formula	symmetry	method	result	experiment
C2H6ClNO4S2	P21/c	r²SCAN+rVV10 shifted to the HSE06 gap	direct optical absorption onset E_onset at 1 μm⁻¹ 5.47 eV; calculated optical absorption onset relative to E_g 0.05 eV; direct optical absorption onset E_onset at 10 μm⁻¹ 6.98 eV; absorption coefficient at 589 nm from direct transitions 0.00 per μm; η_max of an ideal 0.5 μm thick solar cell (direct transitions only) 0.0 %	-
MgMnPd2	I4/mmm	r2SCAN	total magnetic moment per atom 0.00 μB per atom	-
Ca3Mn2O6	I4/mmm	r²SCAN+U	m* of holes parallel to the (001) plane 7.5 m0; c-axis hole mass m_h,c 1.1 m0	-
BaSi(BO3)2	R-3	r2SCAN	E_f -2.88 eV per atom	-
Ba6RhAs2I3	C2/m	r²SCAN+rVV10	arsenic 4p occupation number per atom 5.0; VBM-referenced center of mass of the occupied As 4p partial DOS -0.34 eV; iodine 5p occupation number per atom 5.7; VBM-referenced center of mass of the occupied I 5p partial DOS -3.40 eV	-
Ca4ScAg5	P4/mmm	r2SCAN	reflectivity at 450 nm 47 %; reflectivity at 550 nm 62 %; reflectivity at 633 nm 67 %; reflectivity at 650 nm 66 %	-
Tl2Tm2PaSe6	C2/m	r²SCAN+rVV10	average electron effective mass 2.40 m0	-
Cu2PuBr8	C2/m	r²SCAN+rVV10	m_h* (5° from a) 2.4 m0; m*_h,b 4.9 m0; hole effective mass at 5° from the normal to the ab plane 16 m0	-
MoCr2Ga	P42/mmc	r2SCAN	calculated band gap 0.00 eV	-
Y2NiMnO6	C2/m	HSE06	calculated band gap 2.77 eV	Y2NiMnO6 (monoclinic B-site ordered double perovskite, P21/c): band gap 1.68 eV (ceramic, UV-visible absorption)
RhPtIn4	P4/mmm	r2SCAN	ε″ (interband, 3 eV) 13; ε″ (interband, 5 eV) 4.8	-
Rb2ZrTe3	C2/c	r²SCAN+rVV10	calculated smallest direct band-gap energy E_g,dir 1.20 eV; bandgap calculated with spin–orbit coupling (SOC) 1.12 eV	-
CeSc2Br6	C2/m	r²SCAN+rVV10	main component V_zz of the EFG tensor at Sc 1.05 ×10²¹ V/m²; electric field gradient asymmetry η at the scandium nucleus 0.96; absolute value of the nuclear quadrupole coupling constant of scandium 5.56 MHz; highest Sc NQR frequency 1.07 MHz	-
YNiRuGa2	I-4m2	r2SCAN	ε″ (interband, 0.5 eV) 56; ε″ (interband, 0.75 eV) 28; ε″ (interband, 1 eV) 31; ε″ (interband, 1.25 eV) 27; ε″ (interband, 1.5 eV) 24; ε″ (interband, 2 eV) 17	-
BaCr10O15	Cmce	r²SCAN+U	m_h* along a 12 m0; m*_h,b 23 m0; c-axis hole mass m_h,c 24 m0	-
Eu5V3O7S6	Pmmn	r2SCAN	E_f -2.46 eV per atom	-